Simulation summary

CaH₂O₂ in No. 164 was studied in CHGNet 0.3.0+D3(BJ) (machine-learned potential), where its volume per atom equals 11 A^3/atom. Experimentally, it has a volume of 10.96 Å³/atom (diffraction).